First-principles data

r²SCAN predicts that the (0001) surface of MgGa2 in P63/mmc (13.6 Å film) has a computed bandgap energy of 0.00 eV.
MS-PBEl predicts that a neutral Hf antisite on the Pt site in Hf5Pt3 in P63/mcm, hexagonal (32-atom simulation cell, Pt-rich chemical potentials) (remark: doubtful: it includes the strain energy of another functional's geometry) has a ΔEf of 4.95 eV.
LDA predicts that the (010) facet of Cs2AgNbS4 in Fddd, orthorhombic (10.6 Å thick film) has an ionization potential (IP) of 4.74 eV.
HSE06 predicts that LaAuS2 in Pmma, orthorhombic has a ΔEf of -1.47 eV per atom.
optB88-vdW gives the (110) surface of MoGaO4 in I41md (9.2 Å film) a mean density of states in a window of roughly ±0.2 eV centred on EF of 0.252 states/eV per atom, a spin polarization near EF of 17.14 % and a maximum local spin moment of 1.135 μ_B.
MGGAC predicts that the (100) facet of Pd4AuIn in C2/m, monoclinic (16.8 Å thick film) has a computed bandgap energy of 0.00 eV.
SevenNet-0 (machine-learned potential) gives Ni5Ga2Sb in I4/mmm a mean atomic volume of 12.8 Å3/atom.
r²SCAN gives the (11-20) facet of SrCaZn2Sn2 in P3m1, trigonal (9.3 Å thick film) (remark: doubtful) a surface energy σ of 0.89 J m-2.
PBEsol gives the (10-10) facet of Mo2CoNi2Si4 in P-3m1, trigonal (9.8 Å thick film) a work function Φ of 4.63 eV.
N12 gives SnZn3S4 in P-43m, cubic an effective mass of electrons of 0.38 m_e.
r2SCAN+rVV10 predicts that Sc substituting for Mo in CaMoO4 in C2/c (1 in 4) has a net spin magnetic moment per cell of 3 μ_B and a maximum local spin moment of 0.756 μ_B.
r²SCAN gives V2Ir3Zn in P4/mmm a ΔEf of -0.49 eV per atom.
r²SCAN gives W substituting for In in chalcopyrite CuInTe2 (with 10% tungsten) a computed largest Eg near the Fermi energy of 0.210 eV and a computed energy separation between the highest filled and lowest empty states of 0.210 eV. In the lab, undoped CuInTe2 (I-42d) shows a band gap of 0.95 eV.
LDA gives Cr substituting for Fe in Mn2FeCo in Pmm2 (1 in 8) a mean density of states in a window of roughly ±0.4 eV centred on EF of 1.232 states/eV per atom.
PBEsol gives Li2MnF5 in P-1 a maximum local spin moment of 3.312 μ_B.
PBEsol predicts that Hf4NbC5 in I4/m has a ΔEf of -0.95 eV per atom.
HSE06 predicts that the (100) facet of Sr2TaO4 in I4/mmm, tetragonal (4.0 Å thick film) (remark: doubtful: it includes the strain energy of another functional's geometry) has a surface energy σ of 0.70 J m-2.
r2SCAN+rVV10 predicts that Cl substituting for S in Hf3SSe3Te2 in P3m1, trigonal (sublattice concentration 1/4) has a mean density of states in a window of roughly ±0.4 eV centred on EF of 0.252 states/eV per atom.
HSE06 predicts that Nb substituting for Ge in MgGeO3 ilmenite (sublattice concentration 1/8) has a computed largest Eg near the Fermi energy of 3.872 eV, a computed energy separation between the highest filled and lowest empty states of 1.876 eV, a net spin magnetic moment per cell of 1 μ_B and a maximum local spin moment of 0.741 μ_B. In experiments on undoped MgGeO3 (Pbca), the optical gap is 5.68 eV (polycrystal, 295 K, diffuse reflectance).
PBEsol gives a neutral C vacancy (site 3 of 4) in Ta6MoC7 in C2/m, monoclinic (vs. pure elements, 42 atoms/cell) a ΔEf of 0.29 eV.
PBEsol predicts that a neutral Hf vacancy (site 2 of 3) in Hf3Zr2CN4 in R3m (30-atom cell) has a mean density of states in a window of roughly ±0.4 eV centred on EF of 0.237 states/eV per atom.
r²SCAN gives Ni substituting for Ir in CsBaIrH6 in F-43m, cubic (sublattice concentration 1/8) a lattice parameter a of 8.358 Å, a ⟨dNN⟩ (dopant site, 6-fold coordination) of 1.558 Å and a change in average atomic volume of -0.707 %.
LDA gives a neutral In vacancy in In6GaN7 in R-3 (28-atom cell, from the pure elements) (remark: doubtful: it includes the strain energy of another functional's geometry) a ΔEf of 3.61 eV.
PBEsol+DMFT gives Mn2HfWO8 in Cmmm (remark: not the ground state) a largest screened d-shell local moment in the paramagnetic phase of 3.897 μ_B and a largest instantaneous d-shell magnetic moment of 3.975 μ_B.
PBEsol predicts that the (110) facet of NaCl-type NpSe (6.0 Å thick film) has a mean density of states in a window of roughly ±0.2 eV centred on EF of 4.024 states/eV per atom, a spin polarization near EF of 88.87 % and a maximum local spin moment of 3.783 μ_B.
MS1 gives LaPdAuIn in R3m, rhombohedral a mean density of states in a window of roughly ±0.2 eV centred on EF of 0.589 states/eV per atom and a mean magnitude of the group velocity on the Fermi surface of 5.388 10⁵ m/s.
PBEsol predicts that Mg3CdZnS3Se2 in Cm, monoclinic has a ΔEf of -1.06 eV per atom.
PBEsol gives the (001) facet of MgGaAs in C2, monoclinic (15.0 Å thick film) a mean density of states in a window of roughly ±0.2 eV centred on EF of 0.053 states/eV per atom.
r²SCAN predicts that a free-standing 2D crystal of Bi3SbGa2Te9 in Cm, monoclinic (2 layers thick) (remark: doubtful) has a CBM depth below vacuum of 4.65 eV.
PET-MAD-S 1.6+D3(BJ) (machine-learned potential) predicts that CdInAsS in R3m, rhombohedral has an arithmetic mean of the Voigt and Reuss shear moduli of 19.74 GPa, a VRH Young's modulus of 53.28 GPa, a c11 of 91.02 GPa, a c12 of 44.89 GPa, a c13 of 40.11 GPa and a c33 of 98.04 GPa.
r²SCAN predicts that a neutral P vacancy in NaAlPH in P63mc (72-atom cell) (remark: doubtful) has a computed largest Eg near the Fermi energy of 1.578 eV.
r²SCAN predicts that a neutral B interstitial in Pt3Cu4 in R3 (28-atom cell) has a mean density of states in a window of roughly ±0.4 eV centred on EF of 0.488 states/eV per atom.